{"compound": "SnGe2Si2", "space_group": "Cm", "system": "-1% biaxial strain in the (100) plane", "method": "MACE-MPA-0 (machine-learned potential)", "energy relative to the unstrained cell [meV/atom]": 1.881, "mean in-plane stress, positive in tension [GPa]": -1.256}
{"compound": "Ca4BiAs", "space_group": "I4mm", "method": "PBE", "lowest optical phonon at the zone centre (negative if imaginary) [cm⁻¹]": 65.82}
{"compound": "L12 AuCu3", "space_group": "Pm-3m", "method": "PW91", "volume [Å³ per atom]": 14, "experimental value": "volume = 13.08 Å³/atom (diffraction)"}
{"compound": "GeO8SiSn2", "space_group": "I-4", "system": "+0.75% equibiaxial strain in (100)", "method": "PBEsol", "energy relative to the unstrained cell [meV/atom]": 0.754, "mean in-plane stress, positive in tension [GPa]": 1.869}
{"compound": "SSeZr", "space_group": "P3m1", "method": "LDA", "volume [Å³ per atom]": 22}
{"compound": "CdZn5O6", "space_group": "P3m1", "method": "PBE", "density [g/cm³]": 5.688, "mean distance to the nearest neighbour [Å]": 2.010, "lattice constant a [Å]": 3.324, "lattice constant c [Å]": 16.34, "mean distance from the Cd site to its 4 nearest neighbours [Å]": 2.185}
{"compound": "B4N3P", "space_group": "Pmm2", "method": "vdW-DF-cx", "calculated smallest direct gap [eV]": 1.175}
{"compound": "cristobalite O2Si", "space_group": "P4_12_12", "method": "PBE", "volume [Å³ per atom]": 15, "experimental value": "volume = 14.11 Å³/atom (10 K, diffraction)"}
{"compound": "Ni3PtSi4", "space_group": "Pm", "system": "applied [100]–[010] shear of +3.38%", "method": "WC", "density of states within about 0.2 eV of the Fermi level [states/eV per atom]": 0.304}
{"compound": "Pb2RuSnO6", "space_group": "I4/m", "method": "SevenNet-0 (machine-learned potential)", "remark": "without LO-TO splitting", "highest zone-center phonon frequency [cm⁻¹]": 688}
{"compound": "HfW2CN2", "space_group": "P3m1", "system": "at 3 GPa", "method": "PET-OMat-S (machine-learned potential)", "volume [Å³ per atom]": 11}
{"compound": "AsGa8P7", "space_group": "R3", "system": "+1% equibiaxial strain in (0001)", "method": "SevenNet-l3i5 (machine-learned potential)", "energy relative to the unstrained cell [meV/atom]": 1.415, "mean in-plane stress, positive in tension [GPa]": 1.157}
{"compound": "Li3Ni4O8Sb", "space_group": "C2/m", "method": "PBE+U", "largest spin moment on one atom [μB]": 1.770}
{"compound": "Ag3Fe", "space_group": "Pmm2", "method": "PBE", "remark": "doubtful", "mean Fermi velocity [10⁵ m/s]": 3.235}
{"compound": "CMo2N2Ti", "space_group": "P-3m1", "method": "vdW-DF-cx", "density of states within about 0.2 eV of the Fermi level [states/eV per atom]": 0.482}
{"compound": "Al2LaO6Y", "space_group": "R32", "method": "PBEsol", "mean electron effective mass [electron masses]": 1.26}